First-principles data

We ran DFT-r2SCAN on tetragonal AgNb4 (I4/m, #87) and found that its E_f is 0.18 eV/atom.
We ran DFT-HSE06 on rhombohedral GaCoB2O6 (R-3, #148) (AFM, alternating (10-10) planes) and found that its highest spin moment of any atom is 0.000 Bohr magnetons.
When tetragonal Mn2WGe (P4/mmm, #123) (+2.25% (001) biaxial strain) is calculated with DFT-HSE06, the calculated E_g is 0.00 eV.
When tetragonal Al5Ti4Pt (P4/m, #83) is calculated with PET-OMat-S (machine-learned potential) (remark: without LO-TO splitting), the highest Γ-point phonon frequency is 353 1/cm.
We ran DFT-PBEsol on orthorhombic Ni3Mo (Pmmn, #59) (+2.4% (010) biaxial strain) and found that its mean atomic volume is 11.8 Å^3/atom. In experiments on unstrained Ni3Mo (Pmmn), the volume is 11.90 Å³/atom (diffraction).
When gahnite (zinc aluminate) (+1% axial strain in the [110] direction) is calculated with DFT-PBEsol, the mean atomic volume is 9.5 Å^3/atom. Measurements on unstrained ZnAl2O4 (Fd-3m) find a volume of 9.44 Å³/atom (diffraction).
When orthorhombic AlPt2 (Pnma, #62) (+2.4% (010) biaxial strain) is calculated with PET-MAD-S 1.6 (machine-learned potential), the energy relative to the unstrained structure is 9.615 meV per atom and the direction-averaged in-plane stress σ_ip (positive for tension) is 4.180 GPa.
We ran HSE06+D3(BJ) on monoclinic H2HgF4 (C2/m, #12) (remark: doubtful: it includes the strain energy of another functional's geometry) and found that its E_f is -1.58 eV/atom.
We ran DFT-r2SCAN on rhombohedral GaAg2ZnLa4 (R3m, #160) (ordered R3m structure with 75% unlike-atom pairs) and found that its mean atomic volume is 27.3 Å^3/atom.
We ran MACE-MPA-0 (machine-learned potential) on tetragonal Pd2EuSi2 (P4/nmm, #129) and found that its K_0 is 99 GPa.
We ran DFT-HSE06 on AgAl3Bi2Se2 (P-4m2) (at 2 GPa) and found that its calculated lowest direct bandgap is 0.505 eV.
We ran MGGAC on Nb2S5 (Pnma) and found that its hole effective mass (harmonic mean over directions) is 1.383 m₀.